DFT results

We ran DFT-r2SCAN on SnMn3 (Cmcm, No. 63) (remark: the magnetic order is undecided) and found that its highest magnetic moment on any atom is 3.85 Bohr magnetons, its spontaneous magnetization is 0.00 T, its unsigned degree of spin polarisation at E_F is 0.0 % and its FM stabilisation energy against the most favourable competing order is -32 meV per magnetic atom. Experiment gives SnMn3 (P63/mmc) an ordered moment of 3 μB (for Mn, by neutron diffraction).
We ran DFT-r2SCAN on AlB2-type gadolinium disilicide and found that its highest magnetic moment on any atom is 7.12 Bohr magnetons, its spontaneous magnetization is 0.00 T, its unsigned degree of spin polarisation at E_F is 0.0 % and its FM stabilisation energy against the most favourable competing order is -75 meV per magnetic atom.